We ran DFT (PBEsol) on PbSnLa₄O₁₀ (P2/m, #10) and found that its hole mass (harmonic mean over directions) is 1.798 m_e, its shear modulus (Hill average) is 64.15 GPa, its Young's modulus (Hill average) is 168.7 GPa, its highest zone-centre vibration of the computed cell is 556.5 cm⁻¹, its energy of mixing from La2SnO5 and La2PbO5 in the Pbam structure is 1.722 meV/atom and its Poisson's ratio (Hill average) is 0.315. We ran r2SCAN meta-GGA on a substitutional manganese impurity at the iridium site (Mn_Ir) in IrFe₇ (P4/mmm, #123) (1 out of 4) and found that its lattice constant a is 4.103 Å, its lattice constant c is 5.797 Å, its mean distance from the doped site to its 8 nearest neighbours is 2.531 Å and its change in volume per atom is -0.062 %. We ran HSE06 hybrid DFT on a neutral copper-on-aluminum antisite (Cu_Al) (next to 9 Al and 3 Cu) in Al₂CuTi (P1, #1) (periodic cell with 36 atoms) and found that its density of states within about 0.4 eV of the Fermi level is 0.511 states/eV per atom. We ran r2SCAN meta-GGA on a substitutional phosphorus impurity at the germanium site (P_Ge) (site 1 of 5) in Sn₃Si₃CGe₅ (Cm, #8) (1 out of 15) and found that its density of states within about 0.4 eV of the Fermi level is 0.141 states/eV per atom. We ran DFT (PBEsol) on Zn₂Cd₂Se₃Te (Pm, #6) and found that its shear modulus (Hill average) is 19.22 GPa, its Young's modulus (Hill average) is 51.49 GPa and its Poisson's ratio (Hill average) is 0.340. When the neutral ruthenium vacancy (V_Ru) (next to 9 Al, 1 Ni and 4 Ru) in Al₆AgNiRu₂ (Amm2, #38) (periodic cell with 30 atoms) is calculated with OFR2, the density of states within about 0.4 eV of the Fermi level is 0.274 states/eV per atom. When the (110) surface of TaRhCoZn (F-43m) (8.5 Å film) is calculated with HSE06 hybrid DFT, the density of states within about 0.2 eV of the Fermi level is 0.343 states/eV per atom, the spin polarisation near the Fermi level is 14.37 % and the largest spin moment on one atom is 1.642 μB. When a substitutional silicon impurity at the boron site (Si_B) in Al₂Ga₃BAs₆ (C2, #5) (with 16.7% silicon) is calculated with HSE06 hybrid DFT, the calculated widest gap near the Fermi level is 1.716 eV and the calculated gap between filled and empty levels is 0.000 eV. When a (101) slab of Cd₂GeSe₄ (I4̄2m, #121) (d_slab = 15.7 Å) is calculated with DFT (PBEsol), the electron affinity is 4.42 eV. Experiment gives CdSiAs2 (I-42d) a band gap of 1.55 eV. We ran HSE06 hybrid DFT on chalcopyrite cadmium silicon diarsenide and found that its calculated widest gap near the Fermi level is 1.460 eV and its calculated gap between filled and empty levels is 1.460 eV. We ran r2SCAN meta-GGA on a substitutional cobalt impurity at the nickel site (Co_Ni) in NiTi₃S₆ (P3̄1c, #163) (1 out of 4) and found that its density of states within about 0.4 eV of the Fermi level is 0.461 states/eV per atom. When FeTeO₃F (P2₁/c, #14) is calculated with HSE06 hybrid DFT (remark: not the ground state), the magnetic moment is 0.83 μB per atom. When a (110) slab of AlZr₃N (Cmcm, #63) (d_slab = 9.6 Å) is calculated with HSE06 hybrid DFT, the work function is 3.21 eV. When neutral interstitial nitrogen (Nᵢ) in In₆NP₅ (Pmm2, #25) (pure-element reservoirs, 24-atom supercell) is calculated with SCAN+rVV10 (remark: doubtful: it includes the strain energy of another functional's geometry), the formation energy is 1.62 eV. When Pd₃Pt₁₂V (P4/mmm, #123) is calculated with HSE06 hybrid DFT, the density of states within about 0.4 eV of the Fermi level is 0.953 states/eV per atom. When a (101̄1) slab of GaMg₃ (R3̄m, #166) (d_slab = 10.4 Å) is calculated with HSE06 hybrid DFT (remark: doubtful: it includes the strain energy of another functional's geometry), the surface energy is 0.64 J/m². When BiAsSe₃ (R3m, #160) is calculated with HSE06 hybrid DFT, the calculated band gap is 0.75 eV. When Ba2As5P (Cm) is calculated with DFT (PBEsol), the bulk modulus is 41 GPa. When the (010) surface of TaWMo2 (Imm2) (9.0 Å film) is calculated with HISS (remark: doubtful: it includes the strain energy of another functional's geometry), the surface energy is 3.56 J/m². When Sn₂Ni₃Zr₂ (R3m, #160) is calculated with HISS, the calculated band gap is 0.00 eV. We ran HSE06 hybrid DFT on a neutral Ga vacancy (10-fold site) in MnFe6Ga6 (Immm) (26-atom cell, from the pure elements) (remark: doubtful: it includes the strain energy of another functional's geometry) and found that its formation energy is 1.89 eV. We ran HSE06+BSE on NbTaCd₂O₇ (Cm, #8) and found that its binding energy of the lowest direct exciton is 0.782 eV, its energy of the lowest bright exciton is 4.064 eV, its onset of strong absorption (10 per μm) is 4.084 eV, its reflectance at 589 nm is 13.02 % and its refractive index at 589 nm is 2.129. When a (010) slab of Sc₃NO₃ (P2₁/m, #11) (d_slab = 4.7 Å) is calculated with r2SCAN meta-GGA, the ionization energy is 5.13 eV. We ran SevenNet-l3i5 (machine-learned potential) on the neutral oxygen vacancy (V_O) (next to 2 Li and 2 Nb) in NbTaLi₂O₆ (Pmm2, #25) (pure-element reservoirs, 40-atom supercell) and found that its formation energy is 4.90 eV. When a sheet of SiSbTe3 (R-3) (1 layer) is calculated with r2SCAN+rVV10, the formation energy is -0.06 eV per atom. We ran PBE0@PBE on In₆TeS₃Se₂ (Cm, #8) and found that its calculated smallest direct gap is 1.854 eV. We ran r2SCAN meta-GGA on the neutral germanium vacancy (V_Ge) (site 13 of 13) in SnGe₁₃ (R3m, #160) (periodic cell with 42 atoms) and found that its mean outward shift of the defect site's first shell of neighbours is -0.590 Å and its largest shift of a host atom is 2.043 Å. When a neutral selenium-on-silver antisite (Se_Ag) in CrAgSrSe₃ (P2₁/m, #11) (periodic cell with 24 atoms) is calculated with DFT (PBEsol) (remark: doubtful: the moment doesn't fit the electron count, so bands are partly filled on this k-mesh), the net spin moment of the cell is 12.15 μB and the largest spin moment on one atom is 2.946 μB. We ran HSE06 hybrid DFT on a (100) slab of Rh₂CaGeP (I4mm, #107) (d_slab = 4.0 Å) and found that its density of states within about 0.2 eV of the Fermi level is 0.437 states/eV per atom. We ran r2SCAN+rVV10 on a (010) slab of GaSrP (Pnma, #62) (d_slab = 9.1 Å) and found that its work function is 3.35 eV. We ran DFT (PBEsol) on the neutral tellurium vacancy (V_Te) (site 2 of 2) in Zn₅S₂SeTe₂ (R3m, #160) (pure-element reservoirs, 40-atom supercell) and found that its formation energy is 2.70 eV. We ran r2SCAN meta-GGA on Pd₄Sr₂P₃ (I4̄m2, #119) and found that its lattice constant a is 4.217 Å, its lattice constant c is 19.27 Å, its density is 6.725 g/cm³, its mean distance to the nearest neighbour is 2.576 Å and its shortest distance between two atoms is 2.347 Å.